## hexagonal SrNiO3 [P63/mmc], -1.5% uniaxial strain along [1-100]
DFT (r2SCAN) results
V/N: 11.8 Å³/atom

## PdSn4 [Ccce]
PET-MAD-S 1.6 (machine-learned potential) results
V/N: 24.2 Å³/atom
experimental value: volume = 23.55 Å³/atom (diffraction)

## ScTiNi2 [P4/mmm]
PET-OMat-S (machine-learned potential) results
V/N: 14.8 Å³/atom

## MoW6Al [R-3m]
DFT (r2SCAN) results
V/N: 15.7 Å³/atom